Simulation summary

When beta-TeO3 is calculated with PET-OMat-S+D3(BJ) (machine-learned potential), the mean atomic volume is 11.7 Å3/atom. When it is measured, the volume is 11.27 Å³/atom (diffraction).
We ran r2SCAN meta-GGA on InAl4NAs4 [Imm2, no. 44] (remark: without LO-TO splitting) and found that its highest-frequency Γ mode without LO–TO splitting is 479 cm⁻¹.
We ran MACE-MPA-0 (machine-learned potential) on TmAgSe2 [P-42_1m, no. 113] and found that its ΔH_f is -1.21 eV per atom.
When Ba2SrMn2O8 [R-3m, no. 166] is calculated with HISS, the electron effective mass is 1.39 m0.
We ran DFT (PBEsol) on Cd2Zn2TeS3 [Cm, no. 8] and found that its mean atomic volume is 23.9 Å3/atom.
We ran r2SCAN meta-GGA on MgYScPd2 [I-4m2, no. 119] and found that its calculated electronic band gap is 0.00 eV.
We ran WC on InGaPAs [Pmm2, no. 25] (keeping the InAlPAs lattice) and found that its calculated E_g^dir is 0.182 eV.
We ran HSE06 hybrid DFT on Si3GeN4O2 [P1, no. 1] and found that its calculated electronic band gap is 5.83 eV.
We ran r2SCAN meta-GGA on AlN [R3m] and found that its calculated electronic band gap is 4.47 eV. Experiment gives AlN (P63mc) a band gap of 6.02 eV.
We ran HSE06+D3(BJ) on 4Hb-TaS2 and found that its electronic DOS in a window of about ±0.4 eV centered on the Fermi energy is 0.406 states/eV per atom.
When Cr3Ge [Pm-3n, no. 223] (biaxially strained by -3% in the (001) plane) is calculated with DFT (PBEsol) (remark: without LO-TO splitting), the highest-frequency Γ mode without LO–TO splitting is 374 cm⁻¹.
We ran DFT (PBEsol) on Ti4Ru [I4/m] and found that its bulk modulus B is 146 GPa.
We ran DFT (PBEsol) on Pb2AlTaO6 [Fm-3m, no. 225] (biaxially strained by -1% in the (001) plane) and found that its lowest optical phonon frequency at Γ (imaginary shown as negative) is -52.51 cm⁻¹.
We ran AM05 on RuPt [Pm-3m] (remark: without LO-TO splitting) and found that its highest-frequency Γ mode without LO–TO splitting is 173 cm⁻¹.
When SrLaZnNbO6 [P1, no. 1] (keeping the BaLaZnNbO6 lattice) is calculated with HSE06 hybrid DFT, the calculated E_g^dir is 5.117 eV.
When Ga5Al3Sb8 [P3m1] is calculated with DFT (PBEsol), the Debye temperature from elastic wave velocities is 262.2 K.